Calculations on Ir2CuBe3 (P-3m1) (no spin) with r2SCAN yield a modulus of rigidity of 115 GPa and a Young's modulus (Y) of 296 GPa.
With r2SCAN+U, we obtain for K2MnCl2F4 (I4/mmm) a theoretical band gap of 2.20 eV.
Calculations on ZnFeOCl3 (Pmm2) with r2SCAN+U+rVV10 yield a site magnetic moment (max.) of 3.85 μB, a volume magnetization μ0M of 0.00 T and an E(lowest non-FM order) − E(FM) of -133 meV per magnetic atom.
With r2SCAN, we obtain for NaSrFe2O6 (Fm-3m) a site magnetic moment (max.) of 2.94 μB, a volume magnetization μ0M of 0.86 T and a modulus of the electron spin polarization P(EF) of 47 %.
Calculations on LuO(SH) (C2/m) with r2SCAN+rVV10 yield a D_calc of 6.40 g/cm^3 and an atomization energy per atom of 5.37 eV atom⁻¹.
Calculations on B-Ta2O5 (C2/c) with HSE06 yield a theoretical band gap of 4.71 eV. As measured, Ta2O5 (phase not stated) has a band gap of 4.0 eV (n-type).
Calculations on tricadmium tellurate (P2_1/c) with r2SCAN+rVV10 yield a volume of 12.4 Å3/atom.
Calculations on calcium titanium oxide (R-3) with PBE yield a magnetic moment per atom of 0.00 μ_B/atom.
Calculations on MnFe2TcO6 (R3) with r2SCAN+U yield a volume of 10.7 Å3/atom.
Calculations on Cs2AlF5 (P4/mmm) with r2SCAN, under hydrostatic pressure yield a B (hydrostatic compression) of 27 GPa.
With r2SCAN+U, we obtain for alpha-cristobalite aluminum orthophosphate a formation energy per atom of -2.95 eV atom⁻¹. Experiment gives AlPO4 (phase not stated) a formation enthalpy of -1733.8 kJ/mol, or -2.9949 eV/atom (single crystal, 298 K).
Calculations on C6H3N2Br5 (P1) with r2SCAN+D4 yield a formation energy per atom of 0.22 eV atom⁻¹.
With r2SCAN+U+rVV10, we obtain for MnMoBr6 (R3) a magnetic moment per atom of 0.88 μ_B/atom.
Calculations on NH2S2Cl3 (P1) with r2SCAN+D4 yield a D_calc of 1.83 g/cm^3 and an energy above the lowest-energy combination of other phases of 219 meV per atom.
With PBE, we obtain for Cs2NiBr6 (Fm-3m) a formation energy per atom of -0.98 eV atom⁻¹.
Calculations on NiCoF6 (P2_1/c) with r2SCAN+U yield a site magnetic moment (max.) of 3.12 μB, a volume magnetization μ0M of 0.00 T and an E(lowest non-FM order) − E(FM) of -19 meV per magnetic atom.
Calculations on BaZrN2 (P4/nmm) with r2SCAN yield a D_calc of 5.83 g/cm^3 and an energy above the lowest-energy combination of other phases of -136 meV per atom.
Calculations on ScPaF8 (Pm-3m) with HSE06 yield a theoretical band gap of 5.78 eV.
Calculations on CoMn2Cr2O8 (Imm2) with r2SCAN yield a magnetic moment per atom of 0.69 μ_B/atom.
With HSE06, we obtain for aluminium telluride (Cc) a theoretical direct band gap of 2.25 eV and a theoretical band-gap energy (incl. SOC) of 1.98 eV. In the lab, Al2Te3 (hexagonal, P63mc) shows a band gap of 2.2 eV. In the lab, Al2Te3 (phase not stated) shows a band gap of 2.5 eV.
With r2SCAN, we obtain for 2H-LiTaSe2 (P6_3/mmc) a bulk modulus B0 of 75 GPa.
With r2SCAN, we obtain for Mn3SiN4 (I-42m) a magnetic moment per atom of 0.38 μ_B/atom.
Calculations on Fr3SnBr5 (P6_3/mcm) with HSE06 yield a theoretical direct band gap of 3.37 eV.
With r2SCAN+rVV10, we obtain for lithium metastannate (C2/m) a magnetic moment per atom of 0.00 μ_B/atom.
Calculations on MnFeGe (Pnma) with r2SCAN yield a theoretical band gap of 0.00 eV.
With PBE, we obtain for CaCu5-type lanthanum pentanickel a volume of 14.4 Å3/atom. In experiments on it, the volume is 14.46 Å³/atom (diffraction).
With r2SCAN+rVV10, we obtain for CsCdAs (Cmcm) a theoretical band gap of 0.65 eV.
With r2SCAN, we obtain for Li4Ag2F11 (Amm2) a site magnetic moment (max.) of 0.38 μB, a volume magnetization μ0M of 0.00 T and an E(lowest non-FM order) − E(FM) of -32 meV per magnetic atom.
Calculations on PbLaO2Cl (Cmcm) with r2SCAN+rVV10 yield a magnetic moment per atom of 0.00 μ_B/atom.
Calculations on Pb6Cu2Sn2Se9 (R-3m) with r2SCAN yield a formation energy per atom of -0.51 eV atom⁻¹.
With r2SCAN, we obtain for K4PbO4 (P-1) a volume of 20.8 Å3/atom. As measured, it has a volume of 20.79 Å³/atom (diffraction).
With r2SCAN+rVV10, we obtain for PbZnIn2Se4 (Cmc2_1) a formation energy per atom of -0.59 eV atom⁻¹.